Simulation summary

## ZrGeO4 in I41/a, +2.4% biaxial strain in the (110) plane
HSE06@PBE results
computed band gap: 5.7 eV

## sodium yttrium fluoride in R-3m, #166, 7.5 GPa
GW (G₀W₀@PBEsol) results
computed band gap: 10.8 eV

## ZrHfTi2O8 in P-1, #2
PBE results
lattice constant a: 4.782 Å
lattice constant b: 5.662 Å
lattice constant c: 5.677 Å
density: 5.808 g/cm³
mean distance to the nearest neighbour: 1.987 Å
shortest distance from Ti to its first shell of neighbours: 1.953 Å

## SiO2 in Pccn, +2% biaxial strain in the (100) plane
non-SCC DFTB (tight binding) results
volume: 13 Å³ per atom
observed: unstrained SiO2 (P3221): volume 12.57 Å³/atom (diffraction)

## B2 TaMo, +1% biaxial strain parallel to (111)
PBE results
lattice constant a: 3.240 Å
density: 13.53 g/cm³
mean distance to the nearest neighbour: 2.766 Å
shortest distance from Ta to its first shell of neighbours: 2.766 Å
longest distance from Ta to its first shell of neighbours: 2.819 Å
strain normal to the (111) plane: -1.094 %

## RbLiPb2Cl6 in P4/mmm, #123
LAK results
remark: doubtful: it includes the strain energy of another functional's geometry
formation energy: -1.5 eV per atom

## ilmenite-type LN in R-3, #148, (0001) biaxial strain, ε_∥ = +2.4%, ε_⊥ = 0
PBE results
energy relative to the unstrained cell: 10.90 meV/atom
mean in-plane stress, positive in tension: 6.321 GPa

## Hf3ZrS8 in C2/m, #12
LDA results
mean distance from the S site to its 3 nearest neighbours: 2.506 Å

## argutite (germanium oxide), -3% biaxial strain parallel to (001)
LAK results
hole mass (harmonic mean over directions): 1.266 m_e
energy relative to the unstrained cell: 24.73 meV/atom
mean in-plane stress, positive in tension: -14.26 GPa

## Cu2Cd3Sn3O8 in P4mm
MACE-MPA-0 (machine-learned potential) results
remark: doubtful: it includes the strain energy of another functional's geometry
formation energy: -0.9 eV per atom

## gamma-nickel, -1.5% biaxial strain parallel to (111)
PBEsol results
density of states within about 0.2 eV of the Fermi level: 1.604 states/eV per atom
mean Fermi velocity: 2.884 10⁵ m/s
spin polarisation near the Fermi level: -79.24 %
largest spin moment on one atom: 0.612 μB
energy relative to the unstrained cell: 7.607 meV/atom
mean in-plane stress, positive in tension: -7.947 GPa
observed: unstrained Ni (Fm-3m): ordered moment 0.62 μB (for Ni, neutron scattering)

## Cd3SeTe2 in Imm2, #44, 8 GPa
PET-MAD-S 1.6 (machine-learned potential) results
volume: 29 Å³ per atom

## WMoAl10 in P312
LDA results
computed band gap: 0.0 eV

## cubic chromium mononitride
PBEsol results
remark: not the ground state; doubtful
density of states within about 0.2 eV of the Fermi level: 1.159 states/eV per atom

## InAlSb2 in P3m1, #156
r2SCAN results
hole mass (harmonic mean over directions): 0.141 m_e
shear modulus (Hill average): 26.57 GPa
Young's modulus (Hill average): 67.56 GPa
elastic constant C11: 87.73 GPa
elastic constant C12: 33.72 GPa

## trigonal selenium in P3121, #152, under uniaxial strain of +2% in the [11-20] direction
PBE+D3+SOC results
remark: doubtful: it relaxed to a cell whose proportions differ from the given one's by over 8%
electron effective mass: 0.09 electron masses